crystal  space group  case  functional  remark  result  measured
Ge$_2$O$_5$Y$_2$  #164  -  GW (G0W0 from PBE)  -  calculated minimum vertical band gap 1.367 eV  -
CrH$_2$Sc  #47  +2% uniaxial strain along [001]  MACE-MPA-0 (machine-learned potential)  -  strain energy E$_s$ 1.177 meV atom⁻¹; uniaxial tensile stress (negative in compression) 1.802 GPa  -
stishovite (SiO2)  P42/mnm  -  WC  -  calculated energy band gap 5.33 eV  optical gap = 8.75 eV (single crystal, 290 K, optical absorption threshold)
LiNaO$_6$Ta$_2$  #155  +3% uniaxial strain along [1-100]  HSE06@PBE  -  calculated minimum vertical band gap 4.728 eV  -
FeMn$_2$P$_{12}$  #2  -  DFT-PBE  -  ΔE$_f$ -0.36 eV per atom  -
gamma-InSe  R3m  -  SevenNet-0+D3(BJ) (machine-learned potential)  -  average volume per atom 29.8 Å³/atom  -
HfVO4  Pmn21  -  MACE-MPA-0 (machine-learned potential)  -  frequency of the lowest Γ-point optical mode (negative values denote imaginary frequencies) 41.11 1/cm  -
STeZn$_2$  #160  +0.8% biaxial strain in the (0001) plane  DFT-PBEsol  -  ε$_⊥$ (normal to the (0001) plane) -0.485 %  -
TiSiC2  R3m  -  DFT-r2SCAN  -  electron effective mass m* 0.74 m_e  -
AlInO$_3$  #74  -  SevenNet-0 (machine-learned potential)  -  ΔE$_f$ -2.22 eV per atom  -
SSb$_2$SeTe  #160  -0.75% biaxial strain in the (0001) plane  PBE+D3(BJ)  -  lattice parameter a 4.027 Å; c 28.46 Å; density ρ 6.008 g cm⁻³; ⟨d$_{NN}$⟩ 2.863 Å; minimum distance from Te to its nearest neighbors 2.946 Å; first-shell Te bond distance (max.) 2.946 Å  -
LaHfCoAu  Amm2  -  DFT-PBEsol  doubtful  c 9.919 Å; ⟨d$_{NN}$⟩ 2.561 Å  -
AuSbS2  C2/c  -  PBEsol+D3(BJ)  doubtful: it includes the strain energy of another functional's geometry  ΔE$_f$ -0.07 eV per atom  -
VHfZrNbO8  I-4  at 3 GPa  HSEsol  -  maximum local spin moment 1.848 Bohr magnetons  -
Al$_5$AsSb$_4$  #123  -  DFT (LDA)  -  ΔE$_f$ 0.15 eV per atom  -
monoclinic HfO2  P21/c  -1.5% uniaxial strain along [100]  DFT-PBE  -  average volume per atom 11.7 Å³/atom  unstrained HfO2 (P21/c): volume = 11.53 Å³/atom (diffraction)